intermetallic Ru2Ni (P63/mmc, No. 194) by SevenNet-l3i5 (machine-learned potential) → average volume per atom 13 Å^3/atom
B1 barium oxide by HSEsol → calculated bandgap 3.2 eV [experiment: band gap = 3.95 eV]
lithium silver fluoride Li4AgF5 (R-3m, No. 166), (0001)-plane biaxial strain: +2% by PBE → lattice parameter a 2.988 Å, c-axis lattice parameter 38.38 Å, mass density 3.872 g/cc, mean NN distance 2.108 Å, minimum first-shell distance around Ag 2.511 Å, maximum first-shell Ag–neighbour separation r_max 2.511 Å
GdAgOSe (I41md, No. 109) by PBEsol → ΔH_f -1.5 eV per atom